monoclinic Cu2HgPbSSe3 (Cm, no. 8) by r2SCAN -> volume per atom 24.7 Å³ per atom
MoZnAl2 (I4/mmm) by BEEF-vdW -> volume per atom 15.0 Å³ per atom
trigonal CdMgSe4Zn2 (P3m1, no. 156) by PET-OMat-S+D3(BJ) (machine-learned potential) -> volume per atom 24.9 Å³ per atom
tetragonal Al4Ga3Sr2Zn (P-4m2, no. 115) by LDA -> volume per atom 20.1 Å³ per atom
cubic BeO (Pm-3n, no. 223), at 5 GPa by Tersoff (force field) -> volume per atom 9.4 Å³ per atom [expt.: BeO (P63mc) at ambient pressure: volume = 6.90 Å³/atom (diffraction)]
tetragonal AuCuY2 (P4/mmm, no. 123) by PET-MAD-S 1.6 (machine-learned potential) -> volume per atom 22.1 Å³ per atom
monoclinic CuRhTi (C2/c, no. 15), +1.5% biaxial strain in the (010) plane by MACE-MPA-0 (machine-learned potential) -> volume per atom 14.4 Å³ per atom
rhombohedral AlFe4Si2V (R-3m, no. 166), -2.25% biaxial strain in the (10-10) plane by HISS -> volume per atom 10.0 Å³ per atom
BSi2P (I-42d), at 8 GPa by AM05 -> volume per atom 14.2 Å³ per atom
Ru2CoAl3 (P4/mmm) by r2SCAN -> volume per atom 12.7 Å³ per atom
MoPt2-type Pt2W by BLYP -> volume per atom 16.3 Å³ per atom
TiNbSnC (P63mc) by PBEsol -> volume per atom 14.9 Å³ per atom